Calculations on L10 NiCu [P4/mmm] with vdW-DF-cx yield an average volume per atom of 11 Å^3/atom. With GW (G₀W₀@PBE), we obtain for hexagonal LaYO₃ (lanthanum yttrium oxide) [P6̄m2, no. 187] a calculated minimum direct band gap of 3.538 eV. With SevenNet-0 (machine-learned potential), we obtain for WCo2Al [P4/mmm] a bulk elastic modulus of 229 GPa. With PET-OMAD-S (machine-learned potential), we obtain for trigonal ordered Cd₀.₅Zn₀.₅Se [P3m1, no. 156] a formation energy per atom of -0.6 eV per atom. With AM05, we obtain for hcp Re [P63/mmc] (-2.4% biaxial strain in the (0001) plane) a calculated energy gap of 0.0 eV. As measured, unstrained Re (P63/mmc) has a band gap of 0 eV (a metal, no gap). With r2SCAN, we obtain for hexagonal PtGe (platinum monogermanide) [P6₃/mmc, no. 194] (on the lattice of PtSn) a density of states within about 0.2 eV of the Fermi energy of 0.508 states/eV per atom and a mean Fermi velocity ⟨vF⟩ of 7.186 10⁵ m/s. With r2SCAN, we obtain for Pt [Fm-3m] an elastic Debye temperature θD of 217.2 K. Experiment gives it a Debye temperature of 225 K. With PET-OMAD-S (machine-learned potential), we obtain for tetragonal Pd₂SrP₂ [I4/mmm, no. 139] an elastic tensor component C44 of 65.24 GPa, a Poisson's ratio (Hill) of 0.296, a polycrystalline longitudinal sound velocity of 5.125 km s⁻¹, a polycrystalline shear wave velocity of 2.760 km s⁻¹ and an elastic Debye temperature θD of 355.7 K. Measurements on it find a Debye temperature of 302 K (single crystal, calorimetric, relaxation calorimetry).